[r2SCAN+D4] half-Heusler TiNiSn in F-43m: unit cell dimension a = 5.890 angstrom [lab value: a = 5.935 Å (X-ray powder diffraction)]
[r²SCAN] Lu5Ge3 in P63/mcm: volume = 23 Å³ per atom
[B3LYP] InZr2C MAX phase in P63/mmc: volume = 19 Å³ per atom
[BEEF-vdW] D03-ordered triiron aluminide: spin moment at the Fe site = 2.48 μB [lab value: ordered moment = 1.46 μB (D03, for Fe, Fe1 site)]
[r2SCAN+D4] Heusler GaHfPd2: formation enthalpy = -0.7 eV/atom
[RPBE] NiWO4 in P2/c (remark: the highest of several in any direction): ωLO(q → 0) = 812 cm^-1
[B3LYP] cohenite (iron carbide): volume = 10 Å³ per atom [lab value: volume = 9.70 Å³/atom (300 K, diffraction)]
[vdW-DF-cx] Cd12Ge17B8O58 in P-4: unit cell dimension a = 14.973 angstrom, cell parameter along the c axis = 4.717 angstrom [lab value: a = 14.928, c = 4.697 Å (293 K, diffraction)]
[B3LYP] CrOCl (chromium(III) oxychloride) in Pmmn (remark: it relaxed far from the starting structure; from a calculation that gave no moduli): elastic constant C11 = 123 GPa, elastic constant C12 = 21.8 GPa, elastic constant C13 = -0.1 GPa, elastic constant C33 = 0.3 GPa, elastic constant C44 = -0.1 GPa, elastic constant C66 = 42.3 GPa
[B3LYP] InGdBa2Te5 in Cmc21: calculated Eg^dir = 1.83 eV
[G0W0@HSE06] matlockite-type bismuthyl iodide, r2SCAN+rVV10 optimized structure: calculated electronic band gap = 2.9 eV [lab value: band gap = 1.89 eV (298 K, indirect, optical absorption)]
[HSE06+D3] thenardite (Na2SO4) in Fddd: formation enthalpy = -2.0 eV/atom [lab value: formation enthalpy = -1387.1 kJ/mol, or -2.0537 eV/atom (298.15 K)]
[GGA-PBEsol] pyrope (Al2Mg3Si3O12): elastic constant C33 = 285 GPa, elastic constant C44 = 87.2 GPa, elastic constant C66 = 87.2 GPa [lab value: C44 = 91.6 GPa (pyrope, garnet, single crystal, 298 K)]
[LAK] Mo2BC in Cmcm: unit cell dimension a = 3.121 angstrom, cell parameter along the b axis = 17.532 angstrom, cell parameter along the c axis = 3.086 angstrom
[r2SCANh] CuCsS6 in P-1: calculated Eg^dir = 2.02 eV [lab value: band gap = 2.2 eV]
[HISS] Ga2EuSe4 in Fddd, r2SCAN+rVV10 optimized structure: calculated electronic band gap = 2.7 eV
[PBE+D3] orthorhombic gadolinium scandate: spin moment at the Gd site = 6.78 μB
[r2SCAN+D4] pyrite-type nickel disulfide in Pa-3: K0 = 98 GPa [lab value: bulk modulus = 109 GPa (vaesite, isothermal, linear P-V fit to 4 GPa, static compression)]
[RPBE] Ni31Si12 in P321: elastic constant C33 = 274 GPa, elastic constant C44 = 57.8 GPa, elastic constant C66 = 65.1 GPa
[optB88-vdW] dolerophanite (copper oxysulfate): formation enthalpy = -1.0 eV/atom [lab value: formation enthalpy = -223.8 kcal/mol (single crystal, 298 K)]
[revPBE] NH6AsO4 (ADA) in I-42d: formation enthalpy = -0.8 eV/atom [lab value: formation enthalpy = -1059.8 kJ/mol, or -0.91534 eV/atom (single crystal, 298.15 K)]
[revTPSS] diopside (calcium magnesium metasilicate): K0 = 108 GPa [lab value: bulk modulus = 113 GPa (clinopyroxene, elasticity measurement)]
[optB88-vdW] cubic perovskite strontium titanium oxide: volume = 12 Å³ per atom [lab value: volume = 11.91 Å³/atom (diffraction)]
[HSE06+D3] Ni3B (trinickel boride) in Pnma: unit cell dimension a = 5.012 angstrom, cell parameter along the b axis = 6.518 angstrom, cell parameter along the c axis = 4.304 angstrom [lab value: a = 5.227, b = 6.613, c = 4.39 Å (powder XRD, on the paper's own axes)]